Simulation summary

crystal & symmetry & system & functional & remark & result & measured \\
\hline
Li$_2$PoBr$_6$ & P-31m & - & hybrid DFT (HSE06) & - & calculated energy band gap 3.5 eV & - \\
HoCoC & P4$_2$/mmc & - & DFT (r2SCAN) & - & volume 15 Å³ per atom & - \\
BaSr$_2$Ca$_2$F$_{10}$ & R-3m & - & DFT (r2SCAN) & - & volume 16 Å³ per atom & - \\
Cu$_2$InAlSe$_2$S$_2$ & P1 & - & hybrid DFT (HSE06) & - & volume 22 Å³ per atom & - \\
TmAgTe2 & P3m1 & - & hybrid DFT (HSE06) & 4f levels left out & calculated smallest direct band-gap energy E$_g$,dir 2.53 eV; calculated band-gap energy (incl. SOC) 1.46 eV & - \\
C49-TiSi$_2$ & - & (131)-oriented surface & DFT (r2SCAN) & - & specific surface energy 1.6 J/m² & - \\
MoO(PO$_4$) & P4/n & - & r2SCAN+U & the magnetic order is undecided & net magnetic moment μ 0.1 μB per atom & - \\
Mg2Pd3Au & P21/m & - & r2SCAN+rVV10 & - & B$_0$ 132 GPa & - \\
Sm$_{16}$WZn$_7$Sb$_{32}$ & I-42m & - & r2SCAN+rVV10 & - & B$_0$ 65 GPa & - \\
β-GaS & P6$_3$/mmc & - & an optimally tuned hybrid with spin-orbit coupling & - & calculated energy band gap 2.8 eV & band gap = 2.53 eV (beta polytype, hexagonal, 300 K, photomodulated reflectance) \\
Co$_3$Al$_2$B$_2$ & Cmmm & (061)-oriented surface & DFT (r2SCAN) & - & electron work function 4.8 eV & - \\
La$_3$HgO$_2$ & P-3m1 & - & DFT (r2SCAN) & - & calculated energy band gap 0.0 eV & - \\